compound	symmetry	system	observed	method	work function [eV]
SiO2	-	slab model of the (100) surface, thickness ≈ 8 Å, Se substituted for the outermost O	-	r²SCAN	3.58
ordered NbAs0.5P0.5(010) slab	Imm2	6.9 Å thick film	-	GGA-PBE	4.60
YIn3	-	(111) film, about 10 Å thick, with Tl for the outermost In	-	GGA-PBE	3.82
SnPt	-	slab model of the (10-10) surface, thickness ≈ 7 Å, Pb substituted for the outermost Sn	-	GGA-PBEsol	4.01
AlZnPd	-	slab model of the (110) surface, thickness ≈ 8 Å, Ag substituted for the outermost Zn	-	optB86b-vdW	4.52
Rh2CeP2(100) slab	P4/nmm	6.2 Å thick film	-	MS2	3.89
RuHf	-	slab model of the (110) surface, ~9 Å thick	-	GGA-PBE	4.39
InP	-	slab model of the (110) surface, thickness ≈ 10 Å, Al substituted for the outermost In	-	GGA-PBE	4.88
NaCl-type HfC(110) slab	-	4.9 Å thick film	HfC (Fm-3m): work function 4.63 eV	GGA-PBEsol	3.72
PbSn2Si(010) slab	P21/m	4.4 Å thick film	-	DFT-LDA	4.38
NbP(110) slab	I41md	7.0 Å thick film	-	GGA-PBE	3.94
AuLa(010) slab	Cmcm	22.7 Å thick film	-	GGA-PBEsol	2.78
NiCoGeSi(001) slab	P21/m	17.8 Å thick film	-	optB88-vdW	4.46
Pt3Te2	I4/mmm	atomically thin sheet, 1 ML	-	rev-vdW-DF2	3.43
Mo2WNb2(0001) slab	R-3m	9.2 Å thick film	-	r²SCAN	3.89
MoReS4	Pm	sheet, 2 layers	-	GGA-PBE	4.26